[r2SCAN] KAc4AsTe4 [R-3m]: volume = 38 Å³/atom
[r2SCAN] BaNiSi [Pnma]: volume = 25 Å³/atom
[r²SCAN+rVV10] cubic BaPtSbSr [F-43m, #216] (remark: the magnetic order is undecided): net moment = 0.1 μB/atom
[r²SCAN+rVV10] tetragonal AsClKLa [P4/mmm, #123]: energy of formation = -1.9 eV/atom
[r2SCAN] tetragonal Be2Pd [I4/mmm, #139]: energy of formation = 0.0 eV/atom
[r2SCAN] tetragonal thorium oxide telluride [P4/nmm, #129]: energy of formation = -2.9 eV/atom
[r2SCAN] SmPdP [P63/mmc]: energy of formation = -1.4 eV/atom
[PBE] tetragonal IrLaP(110) [I4_1md, #109]: work function = 3.4 eV
[PBEsol] HfN on nitride planes Al·Al·Al·Al·Al·In·Al on GaN at +0% strain, In in channel plane 5 (remark: planes in order from the GaN): sheet density = 11.5 10¹²/cm², least buckling of a nitride plane = 0.56 Å, depth of the electron gas = 9.84 Å, subband splitting = 0.724 eV
[PBE] orthorhombic BaGe3LaLi2(010) [Cmcm, #63]: surface energy = 0.7 J/m2
[r2SCAN] monoclinic NaO6Ra3Sb [C2/c, #15]: energy of formation = -2.3 eV/atom
[r²SCAN+rVV10] tetragonal GeHfV [I4/mmm, #139]: net moment = 0.0 μB/atom
[the study of adsorption in HSE06+D4 (starting from r²SCAN's structures)] tetragonal OSeZr(001) [P4/nmm, #129]: adsorption energy of CO by HSE06+D4 = -0.61 eV
[our DFT code (PBEsol)] Si: silicon with 2 B added and 3 Si removed, in charge state −1, structure 00a8cc: energy from the start = -0.45 eV
[VASP (PBEsol)] GaAs co-doped with 10^19 cm⁻³ Mg and 10^17.5 cm⁻³ O and grown at 875 °C with an anion share of 0.5 (remark: in holes, at the solubility limit): log10 of the doping limit per cm³ = 16.07
[r2SCAN] tetragonal ClLaO4Sb2 [P4/mmm, #123]: density = 5.98 g/cm³, energy above competing phases = 96 meV/atom, cohesive energy = 4.83 eV/atom
[the study of a defect (r²SCAN+rVV10, against HSE06's band edges, with one trapped carrier's self-interaction removed)] rhombohedral I4N3NaSr6 [R-3m, #166], Te(I) defect: defect's formation energy in mid-gap, under the growth that favours it = 0.98 eV, peak energy of the acceptor's emission = 2.03 eV, defect's classical barrier to capture = 3.02 eV
[r²SCAN+rVV10] cubic uranic oxide(210) [Pm-3m, #221]: surface energy = 0.8 J/m2
[r2SCAN] monoclinic Ca3N8Ta2Ti2 [C2/m, #12]: volume = 13 Å³/atom
[r2SCAN] hexagonal rhodium monoboride(10-11): surface energy = 2.0 J/m2
[HSE06, with the vacuum from r²SCAN+rVV10] triclinic CrO9SU(110) [P-1, #2]: ionisation energy by HSE06 = 9.41 eV, electron affinity by HSE06 at the most stable face = 6.09 eV
[r2SCAN] MnP-type platinum monogermanide: volume = 16 Å³/atom; vs measured: volume 16.08 Å³/atom (diffraction)
[r2SCAN] tetragonal KLiO2Zn [I-4m2, #119]: calculated least direct gap = 2.89 eV
[r²SCAN+rVV10] tetragonal BaCu2Te2 [I4/mmm, #139]: energy of the cheapest swap of two unlike atoms = 1.94 eV
[r2SCAN] orthorhombic NiY3 [Pnma, #62], nonmagnetic calculation: energy of formation = -0.2 eV/atom
[PBE] hcp lutecium(10-11): surface energy = 1.1 J/m2
[HSE06] orthorhombic GaInS3 [Cmc2_1, #36]: net moment = 0.0 μB/atom
[RPBE harmonic vibrations] Rh3Ni on Ru(0001) at 230 °C and −1.7% strain: C-O stretch of atop CO = 2025 cm⁻¹
[r2SCAN] SiC: 4H-SiC with 1 C, 1 O and 1 P added, in charge state −1, structure 5d3a17: energy from the start = -0.73 eV
[our DFT code (PBEsol)] Cu: the Cu(111) surface with 1 O and 1 Si added, structure 1ed6ea: energy from the start = -0.02 eV
[r²SCAN+rVV10] CsRbCu4O3 [C2/m], no spin: energy of formation = -0.9 eV/atom
[r2SCAN] defect chalcopyrite zinc gallium telluride [I-4, #82]: energy of formation = -0.5 eV/atom